Calculated properties

We ran AM05 on AgAu6In2Pd (space group P3m1, trigonal) (remark: doubtful) and found that its average DOS within approximately ±0.2 eV of the Fermi level is 0.337 states/eV per atom. We ran PBEsol on Sn2Si3 (space group C2/m) (+3.6% shear strain between [001] and [010]) (remark: doubtful: the gap is so narrow that the bands may be crossed or inverted) and found that its calculated E_g^dir is 0.142 eV. We ran PBEsol on bismuth oxyselenide (Bi2O2Se) (space group I4/mmm, tetragonal) (-1.6% uniaxial strain along [001]) and found that its lattice parameter a is 3.887 Å, its c lattice constant is 11.95 Å, its calculated density is 9.726 g cm⁻³, its mean nearest-neighbor separation is 2.500 Å, its shortest Bi–X distance (X in the first shell) is 2.313 Å and its longest Bi–X distance (X = first-shell neighbor) is 2.313 Å. When unstrained Bi2O2Se (tetragonal layered, I4/mmm) is measured, a = 3.88, c = 12.16 Å. When CoNi2RuSi8 (space group Cm, monoclinic) (+3% uniaxial strain along [100], other dimensions held) is calculated with PBEsol, the average DOS within approximately ±0.4 eV of the Fermi level is 0.287 states/eV per atom, the strain energy is 9.724 meV/atom and the uniaxial tensile stress (negative in compression) is 7.530 GPa. We ran PBE on MnSb2W (space group P-3m1, trigonal) (at 4.5 GPa) and found that its net magnetic moment μ is 0.77 μB per atom. We ran LDA on Cl12Cs4HfSn (space group R-3m, rhombohedral) (+3% biaxial strain in the (10-10) plane, other dimensions held) and found that its strain energy is 6.902 meV/atom and its average in-plane normal stress (+ tensile, − compressive) is 1.203 GPa. We ran PBE on CoCu3 (space group P-6m2) and found that its lattice parameter a is 2.525 Å, its c lattice constant is 8.425 Å, its calculated density is 8.909 g cm⁻³ and its mean nearest-neighbor separation is 2.525 Å. When AsBrMn2 (space group P3m1, trigonal) (at 3 GPa) is calculated with r²SCAN+rVV10, the net magnetic moment μ is 0.00 μB per atom. We ran r2SCAN on strontium titanium trioxide (SrTiO3) (space group Amm2, orthorhombic) (-3% uniaxial strain along [001]) and found that its mean atomic volume is 11.8 Å³ per atom. In experiments on unstrained SrTiO3 (Pm-3m), the volume is 11.91 Å³/atom (diffraction). We ran HSE06@PBE on TaNbO5 (space group P21/m) (-2.4% uniaxial strain along [010]) and found that its calculated bandgap energy is 4.14 eV. We ran PBEsol on Fe5Ni (space group Cmmm, orthorhombic) (+0.5% uniaxial strain along [100]) and found that its lattice parameter a is 2.827 Å, its unit-cell parameter b is 3.913 Å, its c lattice constant is 11.76 Å, its calculated density is 8.626 g cm⁻³, its mean nearest-neighbor separation is 2.410 Å and its shortest Ni–X distance (X in the first shell) is 2.407 Å. We ran LDA on SrNbO2Se (space group P4/mmm) and found that its enthalpy of formation is -2.38 eV atom⁻¹. When a free-standing 2D crystal of ordered MoS1.5Se0.5 (+1.5% uniaxial strain along a shortest lattice vector) is calculated with HSE06@PBE (remark: doubtful), the electron affinity (EA) is 3.67 eV. When BiLa4Sb3 (space group Pm-3m, cubic) (-2.25% uniaxial strain along [001], other dimensions held) is calculated with SevenNet-0 (machine-learned potential), the strain energy is 6.692 meV/atom and the uniaxial tensile stress (negative in compression) is -2.782 GPa. We ran PBEsol on ordered Ta0.5Nb0.5P (space group Pmm2, orthorhombic) (+1.8% shear strain between [001] and [010]) (remark: doubtful) and found that its average electron speed at the Fermi level is 3.421 10⁵ m/s. When marcasite-type iron diselenide (-1% biaxial strain in the (010) plane) is calculated with B3LYP, the calculated E_g^dir is 2.509 eV. We ran PBEsol on O9Pb3Ti2Zr (space group Pm, monoclinic) (remark: doubtful) and found that its electron effective mass is 1.00 mₑ. When rock-salt manganese monotelluride is calculated with LDA (remark: not the ground state; without LO-TO splitting), the highest-frequency Γ mode without LO–TO splitting is 177 cm^-1. As measured, MnTe (F-43m) has a highest zone-centre phonon of 190 cm⁻¹ (film, 17 K, Raman scattering). When Pb3SnRu2O9 (space group P4/mmm) (+1.5% biaxial strain in the (001) plane) is calculated with PBEsol, the average DOS within approximately ±0.4 eV of the Fermi level is 0.367 states/eV per atom, the spin polarization P close to the Fermi level is -10.94 %, the maximum site-projected spin moment is 0.971 μB, the strain energy is 5.742 meV/atom and the average in-plane normal stress (+ tensile, − compressive) is 4.942 GPa. We ran HSE06@PBE on OsSSb (space group P2_1/c, monoclinic) (+4.5% uniaxial strain along [100], other dimensions held) and found that its calculated bandgap energy is 1.60 eV. In experiments on unstrained OsSSb (P21/c), the band gap is 1.2 eV (thermal gap, from data above 700 K, resistivity vs temperature). We ran HSE06@PBE on B2Ga2N3P (space group Amm2, orthorhombic) and found that its calculated E_g^dir is 1.578 eV. When In2GaAs2Sb (space group P-3m1) (-2.4% biaxial strain in the (0001) plane) is calculated with PBE, the mean atomic volume is 23.6 Å³ per atom. We ran rev-vdW-DF2 on HgO6SW (space group P-42_1m, tetragonal) and found that its hole effective mass m_h* harmonically averaged over directions is 3.173 mₑ. When MnO4TiZn (space group Imma, orthorhombic) is calculated with SevenNet-0 (machine-learned potential), the Hill shear modulus is 49.74 GPa and the Young's modulus (Voigt–Reuss–Hill average) is 133.7 GPa. We ran MACE-MPA-0+D3(BJ) (machine-learned potential) on lithium manganese dioxide (LiMnO2) (space group P-1, triclinic) (-3% biaxial strain in the (001) plane) and found that its mean atomic volume is 9.1 Å³ per atom. When unstrained LiMnO2 (Pmmn) is measured, the volume is 9.23 Å³/atom (diffraction). When CoPd (space group Cmmm, orthorhombic) (+2% uniaxial strain along [001]) is calculated with MACE-MPA-0 (machine-learned potential), the mean atomic volume is 13.4 Å³ per atom. We ran WC+U on NaFeO2 (space group C2/m) (+1% biaxial strain in the (100) plane, other dimensions held) and found that its net magnetic moment μ is 0.00 μB per atom. As measured, unstrained NaFeO2 (R-3m) has a saturation moment per atom of 1.25 μB (in a saturating field, pulsed-field magnetization to 25 T). We ran r2SCAN on gadolinium sesquioxide (Gd2O3) (space group P-4m2, tetragonal) and found that its net magnetic moment μ is 2.80 μB per atom. When willemite-II trisilicon tetranitride is calculated with PBE0, the calculated E_g^dir is 6.481 eV. In experiments on Si3N4 (c (cubic), Fd-3m), the band gap is 4.8 eV. When MgSn3O4 (space group P4mm) (at 8 GPa) is calculated with PBE+D3(BJ) (remark: doubtful: the gap is so narrow that the bands may be crossed or inverted), the calculated E_g^dir is 1.259 eV. When AlGa4InP6 (space group P3m1, trigonal) is calculated with SevenNet-l3i5 (machine-learned potential), the mean atomic volume is 21.8 Å³ per atom. When CoMnNi3Pt3 (space group Pmm2, orthorhombic) is calculated with PET-OMat-S (machine-learned potential), the bulk modulus B_0 is 173 GPa.